First-principles data

formula	space group	functional	mean atomic volume [Å³/atom]	observed
orthorhombic Rh<sub>2</sub>Si	No. 62	DFT (PBE)	13.4	-
CaC2-type potassium dioxide	-	PET-OMat (a learned potential that was trained on PBE), at its own relaxed structure and not DFT's	17.9	volume = 18.16 Å³/atom (diffraction)
NiAs-type PtPb	-	SCAN	21.9	volume = 21.49 Å³/atom (diffraction)
orthorhombic La<sub>3</sub>CuO<sub>2</sub>S<sub>3</sub>	No. 62	MS2	18.9	volume = 19.20 Å³/atom (diffraction)
triclinic KAg<sub>2</sub>SbS<sub>3</sub>	No. 2	DFT (LDA)	22.6	volume = 24.70 Å³/atom (293 K, diffraction)
delta-titanium dihydride	No. 225	DFT (PBE)	7.2	volume = 7.25 Å³/atom (diffraction)
NbS2Cl2	C2/m	r2SCAN+rVV10	21.6	volume = 21.75 Å³/atom (diffraction)
cotunnite-type barium hydride	-	DFT (LDA)	16.9	volume = 18.54 Å³/atom (diffraction)
tetragonal silver aluminium telluride	No. 122	r2SCAN+rVV10	30.2	volume = 29.31 Å³/atom (diffraction)
cubic ferroferric oxide	-	vdW-DF3-opt2	10.3	volume = 10.54 Å³/atom (12 K, diffraction)
double perovskite lanthanum magnesium titanate	-	hybrid DFT (HSE06)	12.2	volume = 12.10 Å³/atom (diffraction)
BaCuSF	P4/nmm	vdW-DF3-opt2	18.7	-
chalcopyrite zinc germanium arsenide	-	vdW-DF-cx	22.5	volume = 22.40 Å³/atom (diffraction)
graphite (carbon)	No. 194	vdW-DF-cx	8.7	volume = 8.82 Å³/atom (diffraction)
α-diantimony tetroxide	-	MS2	13.1	volume = 12.81 Å³/atom (diffraction)
Ba3InS4Cl	I4/mcm	BEEF-vdW	29.3	volume = 27.93 Å³/atom (296 K, diffraction)